DFT results

At the r2SCAN+rVV10 level, an unsupported 3-cation-layer (010) slab cleaved from ferroelectric o-HfO2 (Pca21) (polar axis c, bare) (remark: not checked against measurements; it may have no barrier to the lower form; only metastable) shows a spacing between cation layers 1 and 2 (counted from the face with the higher vacuum level) of 2.699 Å and a spacing between cation layers 2 and 3 (counted from the face with the higher vacuum level) of 2.261 Å.

According to hybrid DFT (HSE06), missing N atom near the interface of an Al2O3 film on Al0.25Ga0.75N(0001) (6.1 Å into the Al0.25Ga0.75N from interface 2, the N face, (000-1), of Al0.25Ga0.75N against Al2O3, at a site bonded to 1 Al + 3 Ga) (remark: one site in one model; this method missed its lab check; includes rebonding) has a vertical level above valence band of Al0.25Ga0.75N (charge 0 to -1) of 4.33 eV, a relaxation energy after the vertical transition (charge 0 to -1) of 0.79 eV, a vertical level above valence band of Al0.25Ga0.75N (charge -1 to 0) of 2.73 eV, a relaxation energy after the vertical transition (charge -1 to 0) of 0.80 eV and a mass-weighted displacement ΔQ between the charge states (0/-1) of 6.3 amu^½ Å.

According to DFT (r2SCAN), La3HfSb5 in P63/mcm, No. 193 (remark: without dispersion, so weakly bound layers or chains may lie too far apart) has a lattice constant a of 9.661 Å and a lattice constant c of 6.411 Å. Experiment gives it a = 9.577 Å (295 K, powder X-ray diffraction).

At the r2SCAN+rVV10 level, one H2 molecule in amorphous SiO2 of low density (at one cell's bottleneck, in a ring of 9 Si and 9 O atoms, centred 2.32 Å from the nearest atom of the undisturbed glass, closest contact H to O 2.15 Å) (remark: the glass is a bond-switching model) shows a length of the hop over the barrier of 3.4 Å, a largest net move of an atom of the glass in the hop over the barrier of 0.1 Å, a barrier of that single hop from its shallower side (at coarser settings) of 0.20 eV and a barrier of that single hop from its deeper side (at coarser settings) of 0.24 eV.

At the CCSD(T)//ωB97X-D3(BJ) level, the vapor-phase conversion of SiH2Cl2 and CH3 into SiHCl2 and CH4 by an abstraction mechanism (remark: the same calculation in ωB97M-V missed its lab check on activation energies) shows an activation enthalpy at 298 K (from separated reactants, doublet path) of 31.6 kJ/mol.

At the ωB97M-V//ωB97X-D3(BJ) level, gaseous Zr(CH2SiMe3)Cl2 (name: dichloro(trimethylsilylmethyl)zirconium) (remark: not checked against measurements) shows an adiabatic ionization energy (the cation is rearranged) of 5.95 eV.

According to PBEsol on r2SCAN geometries, Bi interstitial in carbon-doped oxide (SiCOH) with CH3:Si = 2:3 (charge 0, mean over cells) (remark: not checked against measurements; the glass is a bond-switching model) has a barrier to migrate 10 Å from its lowest site of 1.09 eV.

At the detailed balance with unit sticking on optB88-vdW//rev-vdW-DF2 level, HI adsorbed on Al-terminated Al3Ta(110) (remark: the same calculation in rev-vdW-DF2 missed its lab check on binding energies; some starts fell apart, so it may be short-lived) shows a log10 of the desorption rate constant in s⁻¹ (200 °C) of 11.1, a log10 of the desorption rate constant in s⁻¹ (300 °C) of 11.6 and a log10 of the desorption rate constant in s⁻¹ (400 °C) of 12.0.

According to RPBE//rev-vdW-DF2, the dissociation of adsorbed CH2CHCHCO into adsorbed CHCHCHCO and H on Rh(111) (remark: not checked against measurements) has a reaction energy (each species adsorbed separately) of 0.17 eV.

According to r2SCAN+rVV10, the band of the O-H stretch of OH bonded to Mo and Zn (one mode per cell) at the reacting site after the step O-H* + MoO2Cl2 → O-MoO2Cl* + HCl on hydroxylated wurtzite ZnO(0001), with 5.6 bridging OH per nm² (1.1 nm² cell) (remark: not checked against measurements; the slab has an unscreened polarization field; the product may have lower forms) has an infrared intensity (per cell, field normal to the surface) of 0.3 km/mol.

At the DFT (r2SCAN) level, a Ga atom (neighbours O at 1.91, 1.92, 1.95, 2.02 and 2.06 Å; nearest metal Ga at 2.96 Å; 5.12 Å from the defect) at an O vacancy (charge +1; the missing O was bonded to 4 Ga; nearest metals Ga at 1.9 Å, Ga at 2.2 Å, Ga at 2.3 Å, Ga at 2.4 Å and Ga at 3.5 Å) in amorphous ternary oxide containing indium and gallium in a mole ratio of 1 to 5 (remark: not checked against measurements; a learned potential made the glass; it may ionize in a larger cell; this method's Ga and In couplings were 30 to 70% too small in two measured radicals; the isotropic part lacks core polarization; this form is never the stable one in HSE06) shows an isotropic ⁶⁹Ga hyperfine coupling of 138 MHz, a principal ⁶⁹Ga hyperfine value (smallest in size) of 135 MHz, a principal ⁶⁹Ga hyperfine value (middle in size) of 136 MHz and a principal ⁶⁹Ga hyperfine value (largest in size) of 142 MHz.

At the transition-state theory on HSE06-D3(BJ)//r2SCAN+rVV10 level, the reaction O-H* + SnBr4 → O-SnBr3* + HBr (first ligand exchange) on hydroxylated β-Ga2O3(010) surface (5.8 terminal OH nm⁻², 5.8 bridging OH nm⁻²) (1.37 nm² cell) (remark: r2SCAN+rVV10 missed its lab check on barriers; a higher saddle may lie on the way; a lower path may exist; the products lie above the transition state) shows a log10 of the rate of crossing the barrier in s⁻¹ (from the gas at 1 Torr, per free site, 400 °C) of 1.1, a log10 of the rate constant of crossing the barrier in s⁻¹ (from the adsorbed state, 100 °C) of -7.2, a log10 of the rate constant of crossing the barrier in s⁻¹ (from the adsorbed state, 200 °C) of -2.9, a log10 of the rate constant of crossing the barrier in s⁻¹ (from the adsorbed state, 300 °C) of -0.1 and a log10 of the rate constant of crossing the barrier in s⁻¹ (from the adsorbed state, 400 °C) of 1.8.

At the DFT (r2SCAN) level, a Ga atom (bonded to 4 O; 3.99 Å from the defect) at an O vacancy (charge +2; the missing O was bonded to 2 In and 2 Zn; nearest metals Zn at 1.9 Å, In at 2.2 Å, In at 2.3 Å, Zn at 2.6 Å and Ga at 3.2 Å) in a-In–Ga–Zn–O with cation ratio In:Ga:Zn = 5:1:6 (remark: not checked against measurements; a learned potential made the glass; without the cell's charged background, about 0.2 eV higher per unit of positive charge; with the core hole its sign may differ) shows an initial-state Ga 1s binding-energy shift (relative to its element's mean in the defect-free film) of 0.15 eV and an initial-state Ga 1s binding-energy shift (relative to the same atom without the defect) of -0.05 eV.

At the r2SCAN+rVV10 level, single Au atom on free-standing graphene with a six-atom vacancy (one ring removed) whose 6 edge atoms are substituted by O (where it lands, in a periodic sheet of 66 atoms) shows a work function (on the atom's side) of 4.44 eV.

According to DFT (r2SCAN), Si at the Σ13(431)[-111] symmetric tilt GB in bcc Mo (0.99 solute atoms per nm²) (remark: this method missed its lab check) has a segregation energy from its most stable site in bulk Mo (negative if bound) (most stable site) of -0.77 eV.

At the DFT (r2SCAN) level, an O atom (bonded to 1 In and 2 Ga; 3.06 Å from the defect) at an O vacancy holding two H (charge +2; as one H on metal and a hydroxyl; the missing O was bonded to 4 Ga; nearest metals Ga at 1.8 Å, Ga at 2.0 Å, Ga at 2.2 Å, Ga at 2.2 Å and Ga at 3.3 Å) in amorphous ternary oxide containing indium and gallium in a mole ratio of 1 to 2 (remark: such values missed their lab check; a learned potential made the glass) shows a quadrupole coupling C_Q of ¹⁷O of 5.50 MHz and a field-gradient asymmetry η of 0.21.

At the DFT-LDA level, rutile TiO2 with 1 Sn for Ti in 8 formula units ((001) film at +2% biaxial strain, space group P-1, the ideal rutile cell's axes a ≤ b, single domain at 0 K and fixed strain) (remark: the same calculation in r2SCAN+rVV10 missed its lab check; functionals disagree on whether it's polar; undoped rutile TiO2 comes out much too soft) shows a permittivity between fields of ±1 MV/cm (normal to the film) of 165, a polarization induced by 1 MV/cm (normal to the film) of 14.54 μC/cm² and an energy density stored at 1 MV/cm (normal to the film) of 6.73 J/cm³.

At the CCSD(T)//ωB97X-D3(BJ) level, the gas-phase dissociation CuEt → Cu + C2H5 (remark: not checked against measurements) shows a bond dissociation energy at 0 K of 2.32 eV.

At the PBEsol on rescaled r2SCAN geometries level, Pd2Si in P-62m, No. 189 (remark: not checked against measurements) shows a bulk ballistic conductance per area at 300 K (along [11-20]) of 0.353 ×10¹⁵ S/m².

According to hybrid DFT (HSE06), wurtzite GaN with B on 12.5% of the cation sites (stress-free, one quasi-random Ga42B6N48 cell) (remark: the same calculation in r2SCAN+rVV10 missed its lab check) has an optical permittivity perpendicular to c of 5.09 and an optical permittivity along c of 5.25.

At the HSE06 ΔSCF on r2SCAN geometries level, an O atom (of a hydroxyl; neighbours Ga at 1.89 Å (which has 4 O), Zn at 2.06 Å (4 O); H at 0.965 Å; 0.97 Å from the defect) at interstitial H (charge +1; as a hydroxyl; nearest metals Ga at 2.4 Å, Zn at 2.6 Å, Zn at 2.7 Å, Zn at 2.8 Å and Ga at 3.2 Å) in amorphous In-Ga-Zn oxide (In:Ga:Zn = 1:3:6) (remark: a learned potential made the glass; without the cell's charged background, about 0.2 eV higher per unit of positive charge) shows a core-level O 1s binding-energy shift (relative to its element's mean in the defect-free film) of 1.83 eV.

According to DFT (PBEsol), wurtzite AlN with Zn on 8.33% of the cation sites and Hf on 8.33% of the cation sites ((0001) film at +3% biaxial strain, one quasi-random Al40Zn4Hf4N48 cell, single domain) (remark: not checked against measurements) has an elastic constant C11 of 299 GPa, an elastic constant C12 of 107 GPa, an elastic constant C13 of 112 GPa, an elastic constant C33 of 212 GPa and an elastic constant C44 of 110 GPa.

At the ωB97M-V//ωB97X-D3(BJ) level, gaseous ZnCl(NC4H8) (name: chloro(pyrrolidino)zinc) shows a change in the cation's energy on relaxing from the neutral's geometry of -0.40 eV.

According to PBE0-D3(BJ), gaseous Al(SiMe3)3 has a Al-Si distance (centre to ligand) of 2.473 Å, an intrinsic atomic orbital charge on the central Al of 0.16 e and a Bader charge on the central Al of 1.82 e.